| crystal | space group | method | result | measured |
|---|---|---|---|---|
| chalcopyrite ZnGeAs2 | No. 122 | DFT (r2SCAN) | cell length a 5.675 Å; lattice constant c 11.204 Å | a = 5.672, c = 11.153 Å (chalcopyrite, 298 K) |
| rock-salt RbBr | - | hybrid DFT (HSE06) | cell length a 6.974 Å | a = 6.889 Å (fcc, 298 K) |
| Co2Si | No. 62 | rev-vdW-DF2 | cell length a 4.856 Å; b 3.694 Å; lattice constant c 7.015 Å | a = 4.906, b = 3.729, c = 7.09 Å (powder, Guinier X-ray diffraction, on the paper's own axes) |
| RbSc(SeO3)2 | No. 186 | rVV10 | cell length a 5.700 Å; lattice constant c 11.815 Å | a = 5.593, c = 12.233 Å (298 K, diffraction) |
| orthorhombic YbFeO3 | - | revPBE+D3 | cell length a 5.459 Å; b 7.444 Å; lattice constant c 5.215 Å | a = 5.557, b = 7.57, c = 5.231 Å (powder XRD, on the paper's own axes) |
| Pb4V2O4(Se2O5)(SeO3)4 | No. 43 | rev-vdW-DF2 | cell length a 12.323 Å; b 24.871 Å; lattice constant c 13.022 Å | a = 12.215, b = 25.029, c = 13.015 Å (296 K, diffraction, on the paper's own axes) |
| CrB-type ZrPd | - | PBE+D3 | cell length a 3.209 Å; b 10.330 Å; lattice constant c 4.446 Å | - |
| CoPS3 | No. 12 | optB86b-vdW | cell length a 5.807 Å; b 10.018 Å; lattice constant c 6.280 Å; beta 107.63 degrees | a = 5.901 Å (on the paper's own axes) |